When Ta2WVS8 [Imm2] (at 1.5 GPa) is calculated with r2SCAN+rVV10, the DOS near E$_{F}$ (about ±0.4 eV) is 0.515 states/eV per atom.
When GaBiO2 [C2/m] is calculated with BEEF-vdW, the DOS near E$_{F}$ (about ±0.4 eV) is 0.121 states/eV per atom.
When AgCuHgGeTe$_{4}$ [Ama2] is calculated with N12, the DOS near E$_{F}$ (about ±0.4 eV) is 0.422 states/eV per atom.
When CdSiAs$_{2}$ [Amm2] is calculated with SG4, the DOS near E$_{F}$ (about ±0.4 eV) is 0.268 states/eV per atom.
We ran LDA on intermetallic VSn$_{2}$ [Fddd] and found that its DOS near E$_{F}$ (about ±0.4 eV) is 0.713 states/eV per atom.
When Ga$_{2}$BN$_{2}$Sb [P3m1] (fixed Al$_{2}$BN$_{2}$Sb cell) is calculated with r2SCAN+rVV10, the DOS near E$_{F}$ (about ±0.4 eV) is 0.102 states/eV per atom.
We ran TM on intermetallic Ta$_{3}$CuAu$_{2}$Zn$_{6}$ [Cmmm] (remark: doubtful: the cell isn't fully relaxed) and found that its DOS near E$_{F}$ (about ±0.4 eV) is 0.370 states/eV per atom.
We ran r2SCAN on La3YSc2O6 [C2/m] (+1% uniaxial strain along [001]) and found that its DOS near E$_{F}$ (about ±0.4 eV) is 0.332 states/eV per atom, its energy relative to the unstrained structure is 0.858 meV/atom and its uniaxial normal stress (compression negative) is 1.417 GPa.
We ran v2-sregTM on ScGeTe4 [Cmc21] (at 1.5 GPa) and found that its DOS near E$_{F}$ (about ±0.4 eV) is 0.403 states/eV per atom.
We ran mTASK on Ag$_{2}$ZnGeSe$_{3}$Te [Amm2] and found that its DOS near E$_{F}$ (about ±0.4 eV) is 0.185 states/eV per atom.
When the strontium tantalum oxide Sr$_{6}$TaO$_{8}$ [Fm$\bar{3}$m] ((001) plane strained biaxially by -1%) is calculated with r2SCAN, the DOS near E$_{F}$ (about ±0.4 eV) is 0.300 states/eV per atom, the energy relative to the unstrained structure is 2.176 meV/atom and the half-trace of the in-plane stress tensor (compression negative) is -1.703 GPa.
We ran vdW-DF-cx on La2Rh4Si4ON [P4/mmm] and found that its DOS near E$_{F}$ (about ±0.4 eV) is 0.396 states/eV per atom.
When Na$_{3}$Li$_{3}$Zn$_{2}$NiO$_{6}$ [P31m] is calculated with r2SCAN (remark: doubtful: the average over energy may be far from the value at the Fermi level itself, and can even change the other way), the DOS near E$_{F}$ (about ±0.4 eV) is 0.185 states/eV per atom.
When the barium vanadium oxide BaV$_{3}$O$_{8}$ [C2/m] ((001) plane strained biaxially by -1%) is calculated with BEEF-vdW (remark: doubtful: the average over energy may be far from the value at the Fermi level itself, and can even change the other way), the DOS near E$_{F}$ (about ±0.4 eV) is 0.283 states/eV per atom.
Experimentally, unstrained NpGa3 (Pm-3m) has an ordered moment of 1.5 μB (for Np, Mössbauer spectroscopy). We ran PBEsol on NpGa3 [P4/mmm] (+2.25% uniaxial strain along [110]) (remark: not the ground state) and found that its DOS near E$_{F}$ (about ±0.4 eV) is 1.730 states/eV per atom, its largest atomic spin magnetic moment is 3.334 Bohr magnetons, its energy relative to the unstrained structure is 3.752 meV/atom and its uniaxial normal stress (compression negative) is 2.919 GPa.
When intermetallic TiV$_{3}$Cr$_{8}$ [P$\bar{4}$m2] is calculated with r2SCAN, the DOS near E$_{F}$ (about ±0.4 eV) is 0.978 states/eV per atom.